DFT results

HgWO4 [I41/a] / r2SCAN meta-GGA / volume per atom: 13.2 Å^3/atom [expt.: HgWO4 (C2/c): volume = 13.47 Å³/atom (295 K, diffraction)]
InCuS [Pnma] / MACE-MPA-0 (machine-learned potential) (remark: doubtful: it relaxed to a cell whose proportions differ from the given one's by over 8%) / Debye temperature Θ_D from the average sound velocity: 197.7 K
tetragonal SSe2TeZn4 [I-42m] / DFT (PBEsol) / volumetric mass density: 5.268 g/cm3 / average nearest-neighbor distance ⟨d_NN⟩: 2.397 Å / lattice parameter along the a axis: 5.678 Å / c-axis length: 11.32 Å / mean bond length between the Zn site and its 4 nearest neighbours: 2.460 Å
MgNbPt2 [P4/mmm] / TPSS / volume per atom: 16.0 Å^3/atom
AuNCO [R-3] / OFR2 / calculated electronic band gap: 1.89 eV
tetragonal Ag2HfMgSe4 [I-4] / r2SCAN+D3(BJ) / calculated minimum direct band gap: 2.683 eV
C7H4NiO2S7 [C2/c], at 2 GPa / r2SCAN+D3(BJ) / electron effective mass: 3.00 m0
trigonal Ag3FrS2 [P-3m1] / r2SCAN meta-GGA / C13: 9.67 GPa / C33: 10.06 GPa / C44: 10.04 GPa / Poisson's ratio (Voigt–Reuss–Hill average): 0.263 / longitudinal acoustic velocity (polycrystalline average): 2.054 km/s / isotropic aggregate V_S: 1.165 km/s
NbWS4 [P2/m] / PBEsol+DMFT / calculated electronic band gap: 0.00 eV
orthorhombic CaIr4La2Mg3 [C222] / HISS / calculated electronic band gap: 0.00 eV
rhombohedral BiCZr6 [R-3] / DFT (PBEsol) (remark: without LO-TO splitting) / highest phonon wavenumber at q = 0 (without LO–TO splitting): 608 1/cm
monoclinic Cr5RbS8 [C2/m] / PBEsol+DMFT / largest local d moment surviving at long times in the paramagnet: 3.068 μ_B / largest instantaneous d-shell moment m_inst: 3.290 μ_B
orthorhombic CoPd5Pt6 [Cmmm] / DFT (PBEsol) / total magnetic moment per atom: 0.38 μ_B/atom
NiVO4 [C2/m], +1.5% uniaxial strain along [010] / DFT (PBEsol) / total magnetic moment per atom: 0.07 μ_B/atom
rhombohedral Al2Cd3O6 [R3m] / HSE06 hybrid DFT / calculated electronic band gap: 1.13 eV
tetragonal O9Pb3Ti2Zr [P4/mmm] / SevenNet-0 (machine-learned potential) (remark: without LO-TO splitting) / highest phonon wavenumber at q = 0 (without LO–TO splitting): 728 1/cm
Mn8Co10NiPd [I4/mmm], at 2.5 GPa / DFT (PBEsol) / N(E) within ~0.4 eV of E_F: 1.133 states/eV per atom / spin polarisation in the vicinity of the Fermi level: 26.64 % / maximum site-projected spin moment: 2.679 μ_B
CuInTe2 [Pmn21] / r2SCAN meta-GGA / volume per atom: 30.5 Å^3/atom [expt.: CuInTe2 (I-42d): volume = 29.33 Å³/atom (diffraction)]
KSnAs [P63mc] / DFT-LDA / volume per atom: 29.4 Å^3/atom [expt.: volume = 31.21 Å³/atom (diffraction)]
tetragonal Cl2Rb [I4/mmm], (110) in-plane biaxial strain of +1.5% / AM05 / hole effective mass m_h* harmonically averaged over directions: 1.447 m0 / E(ε) − E(0): 1.210 meV/atom / direction-averaged in-plane stress σ_ip (positive for tension): 0.344 GPa
trigonal Cr2Mo4Ta3 [P-3m1], +2.25% [1-100] uniaxial strain / optPBE-vdW / N(E) within ~0.2 eV of E_F: 0.616 states/eV per atom
trigonal CuEu2H6 [P-3m1] / LDA+U / total magnetic moment per atom: 1.53 μ_B/atom
tetragonal AlLiSe4Zn2 [I-4] / SCAN+rVV10 / calculated electronic band gap: 2.46 eV
Mn3Pt [Pm-3m], spins parallel / TM (remark: doubtful: the cell isn't fully relaxed) / volume per atom: 11.8 Å^3/atom